- Y8As3Te4Se [R-3m], neutral Te vacancy (site 2 of 2), 32-atom cell, from the pure elements: DFT (LDA) (remark: doubtful: it includes the strain energy of another functional's geometry) formation enthalpy 4.1 eV
- ordered In0.125Ga0.5Al0.375N [Pm], O-for-N substitution (O_N) (site 3 of 8), 1 of 16 replaced: DFT-r2SCAN ΔE_sub -0.7 eV
- Sn3PtS8 [P2/m], two-dimensional structure, 1L: MS-PBEl electron affinity (EA) 4.5 eV
- BaCuSe2 [P4/nmm], (001) surface, 9.4 Å film: MS1 (remark: doubtful: it includes the strain energy of another functional's geometry) surface energy γ 0.2 J m⁻²
- Mg2NiSi [P63/mmc], (11-20) surface, 4.1 Å film: DFT (LDA) DOS near EF (about ±0.2 eV) 0.506 states/eV per atom
- Na2AcBiSe4 [P2/m], neutral O at an interstitial site (O_i), 32-atom simulation cell, with respect to the elemental phases: DFT-PBEsol formation enthalpy -1.1 eV
- (10-10)-oriented Y4Ag2ZnAl surface [R-3m], 5.8 Å slab: r2SCAN+SOC E_vac − EF 3.4 eV
- (001)-oriented ordered Si0.5Sn0.5 surface [P4322], d_slab = 8.9 Å, hydrogen termination: DFT-HSE06 calculated electronic band gap 1.9 eV
- Sc4GaN3 [P63/mmc], W-for-Sc substitution (W_Sc) (3-fold site), W doping level: 12.5%: DFT-HSE06 DOS near EF (about ±0.4 eV) 0.228 states/eV per atom
- BaSr2LaIn4 [I4/mmm]: HSEsol DOS near EF (about ±0.4 eV) 0.482 states/eV per atom, enthalpy of mixing ΔH_mix from the P4/mmm end members Sr3LaIn4 and Ba3LaIn4 2.386 meV atom⁻¹
- Hf2SnGeO8 [C2/m], neutral Hf vacancy, 36-atom cell, from the pure elements: BLYP (remark: doubtful: it includes the strain energy of another functional's geometry) formation enthalpy 16.1 eV
- Zr3PtPd2Zn3 [P-62m]: DFT (LDA) DOS near EF (about ±0.2 eV) 0.735 states/eV per atom
- Fe3Co4Pt [I4/mmm]: vdW-DF2 DOS near EF (about ±0.4 eV) 0.918 states/eV per atom, spin polarisation near the Fermi level -49.26 %, maximum spin magnetic moment on a single atom 2.740 μ_B
- V2W5, slab cut parallel to the (001) plane, ~14 Å thick ({310} of the parent cubic lattice): DFT-r2SCAN E_vac − EF 3.9 eV
- In3La2YGa3 [Amm2]: SCAN calculated electronic band gap 0.0 eV
- pseudo-hollandite TlCr5Se8: r2SCAN+rVV10 maximum spin magnetic moment on a single atom 3.067 μ_B
- ZrTi2Sn2Se10, neutral Ti vacancy (V_Ti) in a sheet, 30-atom supercell: DFT-r2SCAN (remark: doubtful) total magnetic moment per cell 2 μ_B
- 1T-HfTe2 [P-3m1], I-for-Te substitution (I_Te), 1 of 18 replaced: MACE-MPA-0 (machine-learned potential) (remark: doubtful: it includes the strain energy of another functional's geometry) ΔE_sub -0.3 eV
- (101)-oriented tetragonal VIr surface, 13.1 Å slab: MS-PBEl E_vac − EF 4.4 eV
- RbCo2Se2 [I4/mmm]: DFT-HSE06 DOS near EF (about ±0.4 eV) 0.151 states/eV per atom, spin polarisation near the Fermi level -99.95 %, maximum spin magnetic moment on a single atom 2.358 μ_B; vs measured: ordered moment 0.59 μB (single crystal, for Co, SQUID-VSM magnetisation)
- Cr4CoGaS8 [F-43m]: PBEsol+DMFT largest long-lived d-shell local moment in the paramagnetic state 3.207 μ_B, max. instantaneous d moment 3.418 μ_B
- SnS2 [R-3m]: PBEsol+D3(BJ) mh* (harmonic average over directions) 1.561 m₀
- SrAg2GaSn [I4mm], Zn-for-Ag substitution (Zn_Ag), 1 of 10 replaced: DFT-HSE06 (remark: doubtful: it includes the strain energy of another functional's geometry) ΔE_sub -0.1 eV
- Y2IrIn [P4/mmm]: DFT-r2SCAN (remark: doubtful) DOS near EF (about ±0.2 eV) 0.417 states/eV per atom